When tetragonal Cs2NaLiSe2 (P-4m2) is calculated with r2SCAN, the cell volume per atom is 31.7 Å³/atom. When monoclinic Pb2Hf5ZrO14 (Pm) is calculated with PBEsol, the cell volume per atom is 14.3 Å³/atom. When orthorhombic HfRhAl (Pnma) is calculated with PET-OMAD-S (machine-learned potential), the cell volume per atom is 16.6 Å³/atom. We ran r2SCAN on trigonal BaTiAsPO8 (P3) and found that its cell volume per atom is 13.9 Å³/atom. We ran PET-OMat-S (machine-learned potential) on tetragonal NiHfAs2 (P4/nmm) and found that its cell volume per atom is 16.3 Å³/atom. We ran MS-PBEl on orthorhombic KAg3ZrSe2S2 (Cmm2) and found that its cell volume per atom is 28.9 Å³/atom. We ran r2SCAN+D4 on Ca3Sb2P (P63) and found that its cell volume per atom is 29.5 Å³/atom. When TiPdNiSn (F-43m) is calculated with r2SCAN+rVV10, the cell volume per atom is 15.2 Å³/atom. When monoclinic MgBrAt (C2/m) is calculated with rVV10, the cell volume per atom is 32.7 Å³/atom. We ran PET-OMat-S (machine-learned potential) on BaInGe (P3m1) and found that its cell volume per atom is 32.7 Å³/atom. When B2NP (Pmn21) is calculated with PET-MAD-S 1.6 (machine-learned potential), the cell volume per atom is 8.7 Å³/atom. When orthorhombic La2Au4Zn2AlGa (C222) is calculated with MACE-MPA-0 (machine-learned potential), the cell volume per atom is 21.4 Å³/atom. We ran r2SCAN on tetragonal magnesium dicarbide (P4_2/mnm) and found that its cell volume per atom is 12.7 Å³/atom. We ran r2SCAN+D3(BJ) on Ag3ClF5 (Imm2) and found that its cell volume per atom is 15.4 Å³/atom. When hexagonal Hf6ZrTi2 (P6/mmm) is calculated with PET-OMAD-S (machine-learned potential), the cell volume per atom is 20.6 Å³/atom. When rhombohedral lutetium sesquioxide (R-3c) is calculated with PBEsol, the cell volume per atom is 13.4 Å³/atom. In experiments on Lu2O3 (I213), the volume is 14.02 Å³/atom (diffraction). We ran PBEsol on Ta3NbP4 (Imm2) and found that its cell volume per atom is 15.5 Å³/atom. When CuAgGa4As2Te4 (C222) is calculated with PBEsol (remark: doubtful: it relaxed to a cell whose proportions differ from the given one's by over 8%), the cell volume per atom is 26.5 Å³/atom. When tetragonal AgCd2AlTe4 (I-42m) is calculated with PET-MAD-S 1.6+D3(BJ) (machine-learned potential), the cell volume per atom is 32.3 Å³/atom. We ran rev-vdW-DF2 on monoclinic TaMoS2Se2 (P2/m) and found that its cell volume per atom is 19.9 Å³/atom. When BaGe3Te2Se2 (Pm) is calculated with PBEsol, the cell volume per atom is 27.6 Å³/atom. When monoclinic Ta2Nb2N5 (Cm) is calculated with PET-MAD-S 1.6 (machine-learned potential), the cell volume per atom is 11.2 Å³/atom. When Cs2Li3At5 (C2/m) is calculated with r2SCAN, the cell volume per atom is 42.8 Å³/atom. We ran r2SCAN on monoclinic Lu4S5O3 (Cm) and found that its cell volume per atom is 18.8 Å³/atom.